Calculated properties

ruthenium monosilicide (RuSi) (P2$_1$/c), at the lattice parameters of FeSi by r2SCAN → computed electronic band gap 0.0 eV; vs expt.: unstrained RuSi (P213): band gap = 0.26 eV (electrical transport)
SnAu$_6$Sr$_2$ (Fm$\bar{3}$m) by TPSS (remark: doubtful: it includes the strain energy of another functional's geometry) → formation energy from the elements -0.5 eV per atom
Sc$_5$SeP$_4$ (R$\bar{3}$m) by GAM (remark: doubtful: it includes the strain energy of another functional's geometry) → formation energy from the elements -1.0 eV per atom
hcp Pt (P63/mmc) by vdW-DF-cx → computed electronic band gap 0.0 eV; vs expt.: Pt (Fm-3m): band gap = 0 eV (a metal, no gap)
Sb$_4$Te$_3$ (R$\bar{3}$m) by r²SCAN+rVV10 (remark: doubtful: it includes the strain energy of another functional's geometry) → formation energy from the elements -0.1 eV per atom
PbSr$_2$H$_8$ (C2/m) by B3LYP → computed electronic band gap 2.5 eV
InAl3Sb2As2 (R3m), -0.75% biaxial strain in the (0001) plane by PBEsol → V/N 27 Å³ per atom
Co$_2$RhIr$_3$W$_4$ (C2) by PBEsol → computed electronic band gap 0.0 eV
Sn$_2$Os$_3$Nb$_2$ (R3m) by PBEsol → lowest photon energy hν with α ≥ 10 μm⁻¹ 1.198 eV, R(589 nm) 56.67 %, n(589 nm) 5.765, extinction coefficient k at 589 nm 2.731, n(193 nm) 1.554, extinction coefficient k at 193 nm 2.466
WAu5 (P-62m), +2.4% biaxial strain in the (0001) plane, other dimensions held by PET-OMAD-S (machine-learned potential) → E(ε) − E(0) 24.43 meV/atom, average in-plane normal stress (+ tensile, − compressive) 9.071 GPa
SnAgGe$_2$Te$_4$ (P2/m), [010] axis strained uniaxially by +0.75% by r2SCAN → D(E) averaged from about 0.2 eV below to about 0.2 eV above E$_F$ 0.430 states/eV per atom
Zr$_2$WNbS$_8$ (P3m1), at a pressure of 0.5 GPa by HSE06+D3(BJ) → V/N 19 Å³ per atom
MgTi$_4$SiC$_2$ (P$\bar{6}$m2) by PBEsol → c$_{33}$ 240.0 GPa, c$_{44}$ 41.11 GPa, Hill-averaged Poisson ratio 0.273, isotropic aggregate V$_P$ 7.412 km/s, transverse elastic wave velocity in the polycrystal 4.144 km/s, Debye characteristic temperature from elastic data 571.9 K
AuYOS (Cmme), +2% equibiaxial strain in (001), other strain components zero by r2SCAN → conduction-band effective mass 1.03 mₑ
RhCuF$_6$ (R$\bar{3}$) by BEEF-vdW → maximum local spin moment 0.823 μB
tetragonal IrTi, +1.8% shear deformation between [001] and [100] by r²SCAN+rVV10 → D(E) averaged from about 0.2 eV below to about 0.2 eV above E$_F$ 0.873 states/eV per atom, mean Fermi velocity ⟨v$_F$⟩ 4.503 10⁵ m/s, E(ε) − E(0) 1.226 meV/atom, shear stress component 1.499 GPa